Simulation summary

orthorhombic lanthanum rhodium oxide (on the r2SCAN structure) was studied in hybrid DFT (HSE06), where its theoretical least direct gap equals 2.13 eV. Experiment gives it a band gap of 1.35 eV. Within B3LYP, Li2CdGeS4 (Pmn21) is found to have a theoretical least direct gap of 3.57 eV. Measurements on it find an optical gap of 3.1 eV (diffuse-reflectance spectroscopy). Within DD-RSH-CAM with spin-orbit coupling, Ruddlesden-Popper Ba3Zr2S7 (P42/mnm) (on the r2SCAN+rVV10 structure) is found to have a theoretical least direct gap of 1.96 eV. Experimentally, it has a band gap of 1.28 eV (single crystal, 295 K, photoluminescence peak). Within optB88-vdW, CaZn2P2 (P-3m1) is found to have a theoretical least direct gap of 0.95 eV.